Task: estimate the GFN1-xTB (tight binding) result for MoWS4 (C2/m) (-1% biaxial strain in the (100) plane) (remark: doubtful).
Answer: hole mass (harmonic mean over directions) 1.150 m_e

Q: What does PET-OMat-S (machine-learned potential) give for Cd4Pb2S3Se3 (P3m1)?
A: The energy of formation is -0.5 eV/atom.

Q: What does PBE+D3(BJ) give for WMoSSe3 (P3m1) ((0001) biaxial strain, ε = -1.5%)?
A: The mean electron mass is 0.46 m_e.

Q: What does LDA give for SnNbMoSe6 (P3m1)?
A: The density of states within about 0.2 eV of the Fermi level is 0.426 states/eV per atom.

Task: estimate the PBEsol result for ZrTiSi4 (F222) (+2.4% biaxial strain in the (001) plane).
Answer: density of states within about 0.2 eV of the Fermi level 0.373 states/eV per atom

Task: estimate the PBEsol result for YFe3 (R-3m) ((0001) biaxial strain, ε = -2%).
Answer: net moment 1.1 μB/atom
In experiments on unstrained YFe3 (R-3m), the saturation moment per atom is 1.25 μB.

Task: estimate the PBEsol result for orthorhombic BaTiO3.
Answer: volume 13 Å³/atom
When it is measured, the volume is 12.87 Å³/atom (diffraction).

Task: estimate the PET-OMat-S (machine-learned potential) result for ordered In0.75Al0.25N (Pm).
Answer: elastic Debye temperature 446.4 K

Q: What does r2SCAN give for HgLi5 (P-6m2)?
A: The energy of formation is -0.1 eV/atom.

Q: What does PBE give for Pt2CuIn (P4/mmm)?
A: The volume is 16 Å³/atom.

Q: What does PBE+U give for α′-NaV2O5 (geometry optimized from Pmmn) (remark: doubtful: it includes the strain energy of another functional's geometry)?
A: The energy relative to the Cmcm structure is -16.71 meV/atom.

Q: What does LDA give for Si2N2O (Cmc2_1) (under uniaxial strain of -1.2% in the [100] direction)?
A: The static permittivity is 6.
Measurements on Si2N2O (Cmc21) find a static permittivity of 6.1 (ceramic, sintered with lithium oxide additive).

Task: estimate the PBEsol result for Ti5MoIr6 (Pm) (+0.75% biaxial strain in the (010) plane).
Answer: longest distance from Mo to its first shell of neighbours 3.051 Å and strain normal to the (010) plane -0.656 %

Task: estimate the LDA result for NbWSe3Te (P3m1) (+1.5% biaxial strain in the (0001) plane).
Answer: density of states within about 0.2 eV of the Fermi level 0.596 states/eV per atom

Task: estimate the r2SCAN result for Ca3Mn2O7 (Cmc21) (+1.5% uniaxial strain along [001]).
Answer: lattice constant a 19.31 Å, lattice constant b 5.225 Å, lattice constant c 5.332 Å, density 4.224 g/cm³, mean distance to the nearest neighbour 1.999 Å and shortest distance from Mn to its first shell of neighbours 1.890 Å
Experimentally, Ca3Mn2O7 (Cmc21) has a = 19.418, b = 5.242, c = 5.235 Å (298 K, diffraction, on the paper's own axes).

Q: What does LDA give for ordered Sn0.25Si0.75C (P3m1) (biaxially strained by +2.25% in the (0001) plane, cell otherwise fixed)?
A: The energy relative to the unstrained cell is 17.66 meV/atom and the mean in-plane stress, positive in tension is 10.71 GPa.

Q: What does CHGNet 0.3.0 (machine-learned potential) give for Al2AsSb (R3m) (-1% biaxial strain in the (11-20) plane) (remark: without LO-TO splitting)?
A: The top optical phonon is 272 cm-1.

Task: estimate the PBEsol result for Ti2N2O (Cmc2_1) (ε = +2% along [100], all other strain components zero).
Answer: theoretical smallest direct gap 2.100 eV

Q: What does PBE give for FeNiB2 (Pmc2_1) (under uniaxial strain of -2.25% in the [100] direction)?
A: The lattice constant a is 2.983 Å, the lattice constant b is 3.957 Å, the lattice constant c is 5.321 Å, the density is 7.199 g/cm³, the mean distance to the nearest neighbour is 1.953 Å and the shortest distance from Ni to its first shell of neighbours is 2.107 Å.

Q: What does PBE give for Ba2HfPbO6 (P4/mmm) (ε = +4.5% along [100], all other strain components zero)?
A: The theoretical band gap is 0.0 eV.

Task: estimate the optB88-vdW result for ordered In0.625Sc0.375N (Cmm2).
Answer: theoretical band gap 1.0 eV

Task: estimate the r2SCAN result for ordered Hf0.5Ti0.5N (P-6m2) ((10-10) biaxial strain, ε = -3%).
Answer: density of states within about 0.2 eV of the Fermi level 0.451 states/eV per atom, spin polarisation near the Fermi level 26.10 % and largest spin moment on one atom 0.557 μB

Task: estimate the r2SCAN result for Ti8CN3 (C222) (+2.4% biaxial strain in the (001) plane).
Answer: volume 13 Å³/atom

Q: What does PBE+D3(BJ) give for Bi2Te2S (R-3m) (biaxially strained by +3.6% in the (0001) plane, cell otherwise fixed)?
A: The lowest optical phonon at the zone centre (negative if imaginary) is 31.20 cm⁻¹.